* Co2NiAl3 (Cmmm): HSE06 calculated VBM–CBM gap 0.00 eV
* TiSe3 (P21/m, No. 11), P_Se (site 3 of 3), 1 in 24: HSE06+D3(BJ) substitution energy 1.85 eV
* beta-HgS: r²SCANh calculated max. energy gap near EF 0.370 eV, calculated occupied-unoccupied gap 0.370 eV [experimental value: HgS (F-43m): optical gap = 0.54 eV (film, absorption edge from transmission and reflection)]
* CsRb3K2As2 (P3m1, No. 156), Sn_As (next to 1 Cs, 3 K and 7 Rb), 1 in 8: PBEsol density of states within about 0.4 eV of the Fermi energy 0.630 states/eV per atom
* HfZrS3Te (Pm, No. 6), two-dimensional crystal, 2 layers: r²SCAN+D3(BJ) (remark: doubtful) CBM depth below vacuum 4.99 eV
* CoPS (P21/c, No. 14), (0 1 0) surface plane, 10.7 Å film: PBEsol IP 5.02 eV
* Ba2NiAuAs2 (P-6m2, No. 187): r2SCAN density of states within about 0.4 eV of the Fermi energy 0.530 states/eV per atom
* CdZn2S3 (Cc, No. 9), (0 1 0) surface plane, 11.7 Å film: r2SCAN IP 6.20 eV
* BaBi2F12 (P-1, No. 2), V_F^0 (site 3 of 6), 30-atom cell: r²SCAN+D3(BJ) average displacement of first-nearest-neighbor atoms away from the defect site -0.050 Å, maximum displacement of a host atom from its unrelaxed position 0.298 Å
* TaTi3Cu3 (P6mm): EAM (force field) K0 115 GPa
* SrGa2Al6 (P4/mmm, No. 123), Al_Ga^0, 36-atom cell, from the pure elements: r2SCAN E_f 0.49 eV
* Mg2GeO4 (Fddd, No. 70), (0 0 1) surface plane, 5.4 Å film: HSE06 IP 7.63 eV
* Be2Zn3SSe4 (Imm2): r2SCAN atomic volume 19.8 Å³/atom
* TiMnCoGe (F-43m, No. 216), (1 1 0) surface plane, 4.1 Å film: rev-vdW-DF2 (remark: doubtful: it includes the strain energy of another functional's geometry) surface formation energy 2.20 J/m^2
* Ta2Ni3 (P4/nmm, No. 129), (1 0 0) surface plane, 9.4 Å film: TM vacuum work function 4.30 eV
* SrSc2Te4 (P21/m, No. 11), V_Te^0 (next to 4 Sc), 28-atom cell, from the pure elements: r2SCAN E_f 3.66 eV